Computed values

rev-vdW-DF2 run on PtWSe4 (platinum tungsten selenide) in P312, trigonal finished: enthalpy of formation = -0.46 eV atom⁻¹
the RPA on formation and cohesion (on r2SCAN's orbitals) run on Fe2Ga3 in P-3m1 finished: E_coh (RPA) = 3.51 eV atom⁻¹, formation energy in the random phase approximation = -0.19 eV atom⁻¹
HSE06 run on LiBe4In4Al5Si6N20 in Pc, monoclinic finished: enthalpy of formation = -1.02 eV atom⁻¹
r2SCAN+rVV10 run on GaCrGeS5 in P1, triclinic finished: computed Eg^dir = 1.42 eV
r2SCAN+rVV10 run on Ta2O5 (tantalum oxide) in I4_1/amd, tetragonal finished: enthalpy of formation = -3.11 eV atom⁻¹ [experimental value: Ta2O5 (β, orthorhombic): formation enthalpy -2047.3 kJ/mol, or -3.0313 eV/atom]
HSE06 run on YNbO4 (yttrium niobium oxide) in P2/c, monoclinic finished: computed Eg^dir = 5.33 eV, computed electronic band gap Eg with SOC included = 4.97 eV [experimental value: YNbO4 (C2/c): optical gap 4.3 eV (luminescence excitation spectrum); YNbO4 (monoclinic fergusonite, C2/c): band gap 4.55 eV (powder, UV-vis diffuse reflectance)]
r2SCAN+U run on CuAuCrO5 (copper gold chromium oxide) in Cmmm, orthorhombic finished: volume per atom = 11.8 Å³/atom
r2SCAN+rVV10 run on Sn2VO3(BO3) in P-1, triclinic finished: volume per atom = 12.1 Å³/atom